Calculated properties

crystal  space group  system  observed  functional  volume [Å³ per atom]
ordered AlP<sub>0.5</sub>As<sub>0.5</sub>  P3m1  -  -  PET-MAD-S 1.6 (machine-learned potential)  21.7
ZnGeN<sub>2</sub>  R3m  under 5 GPa  ZnGeN2 (Pna21) at ambient pressure: volume 11.40 Å³/atom (diffraction)  PBEsol  11.2
Al<sub>4</sub>C<sub>2</sub>Sn  R3m  under 2 GPa  -  PBE+D3(BJ)  14.8
Zr<sub>2</sub>HfCo<sub>6</sub>Si<sub>6</sub>  C2/m  +1.5% strain applied along the [100] axis  -  MS2  13.3
AlIn<sub>5</sub>N<sub>6</sub>  Cm  under 2.5 GPa  -  PBEsol  14.3
ordered GaTe<sub>0.75</sub>Se<sub>0.25</sub>  P3m1  +2.25% isotropic strain within the (0001) plane  -  PET-OMAD-S+D3(BJ) (machine-learned potential)  27.5
Fe2CoNiB2  Pma2  +1% biaxial strain in the (001) plane  -  PBEsol  8.6
LiOH  P4/nmm  -0.75% strain applied along the [100] axis  unstrained LiOH (P4/nmm): volume 9.08 Å³/atom (diffraction)  PBE+D3(BJ)  8.3
Re2SSe3  P3m1, #156  -  -  PBE+D3(BJ)  18.4
hexagonal MoWP2Br2  P-6m2, no. 187  P = 0.5 GPa  -  rev-vdW-DF2  18.5
ordered Ge<sub>0.5</sub>Si<sub>0.5</sub>O<sub>2</sub>  Cc  -  -  rigid-ion Morse (force field)  15.1
BiCuF<sub>4</sub>  R-3m  under 5 GPa  -  r2SCAN  13.2
CuBiSeO  P4/nmm  -2% isotropic strain within the (110) plane  -  PET-OMat-S (machine-learned potential)  17.3
Rb<sub>2</sub>Ge<sub>2</sub>Cl<sub>3</sub>Br<sub>3</sub>  P-4m2  -  -  SevenNet-l3i5 (machine-learned potential)  32.1
ZrNbPb<sub>2</sub>O<sub>6</sub>  Fm-3m  -  -  r2SCAN+rVV10  13.8
Hf<sub>2</sub>CaSrO<sub>6</sub>  P4/mmm  -  -  PBEsol  13.6
Hf2ZrWC4  C2/m  -1% biaxial strain in the (100) plane  -  PBEsol  11.6
Zn<sub>3</sub>Cd<sub>2</sub>Mg<sub>3</sub>S<sub>8</sub>  Cmm2  -  -  PET-OMat-S (machine-learned potential)  22.7
NbLaC<sub>2</sub>  P4/mmm  -  -  r2SCAN  15.0
InGa3Al2P6  R3  +1% uniaxial strain along [1-100]  -  GFN1-xTB (tight binding)  22.6
24R-SiC  R3m  -  volume 10.37 Å³/atom (24-layer polytype, diffraction)  WC  10.5
PtVSSe<sub>3</sub>  P3m1  -  -  PBEsol+D3(BJ)-ATM  18.5
Ta<sub>2</sub>NaCsO<sub>6</sub>  P4/mmm  -  -  PBE  13.4
hexagonal CrSi<sub>2</sub>  -  -  volume 12.02 Å³/atom (diffraction)  MACE-MPA-0 (machine-learned potential)  11.9
ordered In<sub>0.5</sub>Ga<sub>0.5</sub>Se  P6<sub>3</sub>mc  -  -  PET-OMat-S+D3(BJ) (machine-learned potential)  27.0
SnGe2Se3  C2/m  -  -  LDA  22.6
NiYSi<sub>3</sub>  Cmmm  -  NiYSi3 (Amm2): volume 16.59 Å³/atom (diffraction)  PBE  16.4
Ga<sub>5</sub>InN<sub>6</sub>  R3  +1.6% isotropic strain within the (11-20) plane  -  PET-OMat-S (machine-learned potential)  12.7
MnCo7  P4/mmm  -  -  MEAM (force field)  11.1
V<sub>2</sub>Ti  Fd-3m  +1.5% strain applied along the [111] axis  -  MEAM (force field)  15.0
VHfSi<sub>4</sub>  Amm2  under 5 GPa  -  PBE  14.3
BiVCdO<sub>6</sub>  P-1  -  -  PET-MAD-S 1.6 (machine-learned potential)  13.3